When Sr2ZrHfO6 in Amm2 (at 6 GPa) is calculated with AM05, the conduction-band effective mass is 0.52 m₀.

When Pd2Co3 in R-3m (under biaxial strain of +1.6% in the (001) plane) is calculated with GGA-PBEsol, the lattice parameter along the a axis is 2.651 Å, the unit-cell parameter c is 30.96 Å, the density is 10.30 g cm⁻³, the mean nearest-neighbour (NN) spacing is 2.516 Å, the shortest Co nearest-neighbour distance is 2.394 Å and the longest Co bond length in the first coordination shell is 2.651 Å.

We ran DFT-LDA on SnTa2CGe2 in P3m1 (remark: doubtful: it includes the strain energy of another functional's geometry) and found that its formation energy per atom is 0.38 eV atom⁻¹.

When TaW2Mo2 in Cm is calculated with GGA-PBEsol, the formation energy per atom is -0.09 eV atom⁻¹.

We ran r²SCAN on V2CN in P4/mmm and found that its softest optical mode frequency at q = 0 (negative if unstable) is 206.6 1/cm.

When In4Al2P3Sb3 in P3m1 (uniaxial strain ∥ [0001]: +0.75%) is calculated with GGA-PBEsol, the total energy per atom referenced to zero strain is 0.439 meV per atom and the tension-positive uniaxial stress is 0.684 GPa.

When Pt2NI in P-4m2 is calculated with GGA-PBEsol (remark: doubtful), the unit-cell parameter c is 6.536 Å.

When C2Si3 in C2/m is calculated with GGA-PBEsol, the atomic volume is 12.1 Å^3/atom.

When ordered Ge0.5Si0.5C in P3m1 is calculated with GGA-PBEsol, the atomic volume is 11.1 Å^3/atom.

When cubic yttrium sesquioxide (at 4 GPa) is calculated with GGA-PBEsol, the atomic volume is 14.3 Å^3/atom. As measured, Y2O3 (Ia-3) at ambient pressure has a volume of 14.89 Å³/atom (diffraction).

When ordered SnS1.25Se0.75 in Cm (under biaxial strain of -0.8% in the (001) plane) is calculated with GGA-PBEsol (remark: doubtful), the harmonic mean of the directional hole effective masses is 0.750 m₀.

We ran DFT-LDA on CdSnO2 in P4/nmm and found that its calculated band gap is 0.80 eV.

We ran rev-vdW-DF2+U on caesium copper trichloride in P63/mmc and found that its magnetization M is 0.20 Bohr magnetons per atom.

When ScB3N4 in P-6m2 (keeping the AlB3N4 lattice) is calculated with HSE, the calculated band gap is 0.00 eV.

We ran PET-OMat-S (machine-learned potential) on TaNbN2 in Imm2 (Imm2 order with 58% unlike pairs) and found that its G_H is 219.4 GPa, its Young's modulus (Voigt–Reuss–Hill average) is 539.5 GPa, its isotropic Poisson ratio (VRH) is 0.229, its polycrystalline longitudinal elastic wave velocity v_l is 7.417 km/s, its isotropic aggregate V_S is 4.395 km/s and its Debye temperature (elastic) is 651.0 K.

We ran HSE06@PBE on orthorhombic SiSe2 in Ibam (+3% biaxial strain in the (100) plane, other dimensions held) and found that its calculated band gap is 2.73 eV. As measured, unstrained SiSe2 (phase not stated) has a band gap of 2.4 eV.

When wurtzite cadmium(II) telluride is calculated with WC, the conduction-band effective mass is 0.06 m₀. Experimentally, CdTe (phase not stated) has an electron mass of 0.096 m_e (conduction band minimum at k=0).

We ran GW (G0W0 from LDA) on orthorhombic perovskite barium metatitanate and found that its calculated band gap is 4.10 eV. In experiments on BaTiO3 (perovskite, P4mm), the band gap is 3.3 eV (approximate).

When Ba2NbTiO6 in P4/mmm is calculated with r²SCAN, the D(E) averaged from about 0.2 eV below to about 0.2 eV above E_F is 0.230 states/eV per atom.

We ran PET-MAD-S 1.6 (machine-learned potential) on rock-salt AlAs in Fm-3m and found that its energy relative to wurtzite is 343.1 meV per atom.

When ZrPtS4 in P2/c (at 1 GPa) is calculated with PBE+D3(BJ) (remark: doubtful), the harmonic mean of the directional hole effective masses is 0.730 m₀.

We ran r2SCAN+D3(BJ) on CdZn2Te3 in P3m1 and found that its K_0 is 48 GPa.

We ran DFT-LDA on MoRu in P-6m2 (-0.8% biaxial strain in the (0001) plane) (remark: without LO-TO splitting) and found that its highest Γ-point phonon frequency is 175 1/cm.

We ran GGA-PBEsol on In2BSb3 in Imm2 and found that its K_0 is 54 GPa.